trigonal HfZrS<sub>3</sub>Te (P3m1, no. 156) (biaxially strained by +0.75% in the (0001) plane) was studied in optB86b-vdW, where its electronic DOS in a window of about ±0.2 eV centered on the Fermi energy equals 0.239 states/eV per atom, its strain energy E<sub>s</sub> equals 0.842 meV per atom and its mean in-plane stress (negative in compression) equals 0.862 GPa.
When unstrained VS2 (P-3m1) is measured, the highest zone-centre phonon is 390 cm⁻¹ (powder, 5 K, far-infrared absorption in a CsI pellet). VS2 (R-3m) (+0.8% biaxial strain in the (0001) plane) was studied in HSE06+D3(BJ) (remark: without LO-TO splitting), where its highest Γ-point phonon frequency equals 463 cm-1.
When unstrained SrCu2O2 (I41/amd) is measured, the band gap is 3.3 eV (298 K). Within B1WC, tetragonal SrCu<sub>2</sub>O<sub>2</sub> (I4<sub>1</sub>/amd, no. 141) ([001] axis strained uniaxially by +2%) is found to have a theoretical direct band gap of 3.043 eV.
tetragonal Au<sub>4</sub>In<sub>2</sub>SnBi<sub>3</sub>Sb<sub>2</sub> (I-42m, no. 121) was studied in PET-MAD-S 1.6 (machine-learned potential), where its maximum zone-centre vibrational frequency of the computational cell equals 141.6 cm-1 and its excess enthalpy over a mechanical mixture of P-4m2 Au<sub>2</sub>InSn<sub>2</sub>Sb and P-4m2 Au<sub>2</sub>InBi<sub>2</sub>Sb equals -5.193 meV per atom.